Simulation summary

Task: estimate the r2SCAN meta-GGA result for D024 ZrPd3.
Answer: E_form -0.85 eV atom⁻¹
In experiments on it, the formation enthalpy is -337.6 kJ/mol (powder, direct synthesis calorimetry).

Task: estimate the r2SCAN meta-GGA result for AgBiP2Se6 in R-3.
Answer: volume per atom 27.1 Å³ per atom
In the lab, it shows a volume of 25.30 Å³/atom (293 K, diffraction).

Q: What does HSE06+D3 give for 1T-CrTe2 in P-3m1 (remark: D3 may have made this false)?
A: The m_spin(Cr) is 3.19 Bohr magnetons.

Q: What does revPBE+D3 give for wittichenite BiCu3S3 (remark: it relaxed far from the starting structure)?
A: The E_form is -0.21 eV atom⁻¹.
Measurements on it find a formation enthalpy of -210 kJ/mol (at 298 K, by electromotive force measurements).

Task: estimate the G0W0@r²SCAN result for weissbergite (TlSbS2) in P-1 (on the r2SCAN+rVV10 structure).
Answer: computed minimum direct band gap 2.17 eV
In experiments on TlSbS2 (P-1), the smallest direct gap is 1.69 eV (300 K, reflectivity).

Q: What does DFT-LDA give for scheelite-type PbWO4 (remark: of the electrons alone, at long wavelengths)?
A: The refractive index is 2.30 and the birefringence magnitude is 0.0820.
When it is measured, the refractive index is 2.269 (stolzite, at 589 nm) and the size of the birefringence is 0.08 (stolzite, at 589 nm).

Task: estimate the evGW0 result for CsB3O5 in P2_12_12_1 (single point on the r2SCAN geometry).
Answer: computed band gap 9.20 eV
Experimentally, it has an optical gap of 7.42 eV (absorption edge).

Q: What does optB86b-vdW give for CaTi2O4-type MgCr2O4?
A: The volume per atom is 9.3 Å³ per atom.
In experiments on MgCr2O4 (Fd-3m), the volume is 10.33 Å³/atom (diffraction).